Bi4FeS7 (C2/m): theory against experiment

Volume. Calculations give 24.48 Å³/atom with r²SCAN. Experiment gives 24.51 Å³/atom (293 K, diffraction).